First-principles data

When Ruddlesden–Popper Sr3Ti2O7 (#139) (-0.8% strain applied along the [110] axis) is calculated with DFT (PBE), the mean electron effective mass is 0.61 electron masses.

We ran PET-OMAD-S (machine-learned potential) on PbSnCdS3 (I4mm) and found that its lowest optical phonon at the zone centre (negative if imaginary) is -27.76 cm⁻¹.

When GaAlNSb (#160) (P = 8 GPa) is calculated with PBE+D4, the theoretical band gap is 0.0 eV.

When TiMoS2Se2 (#156) is calculated with PBE+D3(BJ), the volume is 19 Å³ per atom.

When ordered SrHf0.5Zr0.5O3 (#225) (P = 3 GPa) is calculated with DFT (PBEsol), the theoretical smallest direct gap is 3.508 eV.

We ran CHGNet 0.3.0 (machine-learned potential) on a 2D sheet of SnSSe and found that its mean in-plane Young's modulus of the sheet is 23.95 N/m.

When Cs2TiGe3O9 (#176) ((0001)-plane biaxial strain: -0.75%) is calculated with PET-MAD-S 1.6 (machine-learned potential), the energy relative to the unstrained cell is 0.662 meV/atom and the mean in-plane stress, positive in tension is -0.941 GPa.

We ran DFT (PBE) on ordered GaP0.5Sb0.5 (#115) (keeping the In2PSb lattice) and found that its bulk modulus is 16 GPa.

When CdZn5S6 (#156) ((0001)-plane biaxial strain: +3%) is calculated with DFT (PBE), the hole mass (harmonic mean over directions) is 0.519 m_e, the energy relative to the unstrained cell is 13.92 meV/atom and the mean in-plane stress, positive in tension is 3.538 GPa.

We ran Tersoff (force field) on GaN ((0001)-plane biaxial strain: +0.75%) and found that its energy relative to the unstrained cell is 1.670 meV/atom and its mean in-plane stress, positive in tension is 3.108 GPa.

We ran DFT (PBE) on SrGeTeO6 (#149) and found that its theoretical band gap is 3.0 eV.

We ran HSE06 hybrid DFT on a 2D sheet of SnSe and found that its theoretical band gap is 1.2 eV.

In experiments on AgInTe2 (I-42d), the highest zone-centre phonon is 168 cm⁻¹ (far-infrared reflectivity). When AgInTe2 (#122) is calculated with DFT (PBE) (remark: without LO-TO splitting), the highest zone-center phonon frequency is 154 cm⁻¹.

When LaBiFe2O6 (#155) ((0001)-plane biaxial strain: -1.6%) is calculated with DFT (PBEsol), the lattice constant a is 5.374 Å, the lattice constant c is 13.20 Å, the density is 8.387 g/cm³, the mean distance to the nearest neighbour is 2.016 Å, the shortest distance from O to its first shell of neighbours is 1.916 Å and the longest distance from O to its first shell of neighbours is 1.933 Å.

We ran PBE+D3(BJ) on SnPbO2 (#99) and found that its lowest optical phonon at the zone centre (negative if imaginary) is 97.27 cm⁻¹.

We ran DFT-LDA on ordered Sc0.8Ga0.2N (#166) (keeping the Sc4InN5 lattice) and found that its mean electron effective mass is 0.32 electron masses.

Experiment gives unstrained RbAuC2N2 (C2/c) a volume of 22.07 Å³/atom (diffraction). We ran PET-OMat-S (machine-learned potential) on RbAuC2N2 (#148) ((0001)-plane biaxial strain: -0.8%) and found that its volume is 27 Å³ per atom.

When ordered TiS1.5Se0.5 (#156) is calculated with DFT-LDA (remark: without LO-TO splitting), the highest zone-center phonon frequency is 402 cm⁻¹.

We ran MACE-MPA-0 (machine-learned potential) on Pb2ZrSnS6 (#8) (remark: doubtful: it relaxed to a cell whose proportions differ from the given one's by over 8%) and found that its lowest optical phonon at the zone centre (negative if imaginary) is 29.54 cm⁻¹.

We ran HSE03 on ordered Ba0.5Ca0.5HfO3 (#123) and found that its theoretical band gap is 5.0 eV.

When ordered Ca0.5Ba0.5Hf0.5Zr0.5O3 (#6) (+1% strain applied along the [100] axis) is calculated with r2SCAN meta-GGA, the volume is 14 Å³ per atom.

When a 2D sheet of GeSSe (uniaxial strain of -2.4% in the sheet plane, transverse to the shortest primitive vector) is calculated with r2SCAN meta-GGA, the energy relative to the unstrained cell is 6.265 meV/atom and the uniaxial stress, positive in tension is -2.115 N/m.

We ran DFT-LDA on ordered Ti0.5Hf0.5O2 (#216) and found that its volume is 26 Å³ per atom.

When BaSrV2O6 (P-6m2) is calculated with DFT-LDA, the net magnetic moment is 0.0 μB per atom.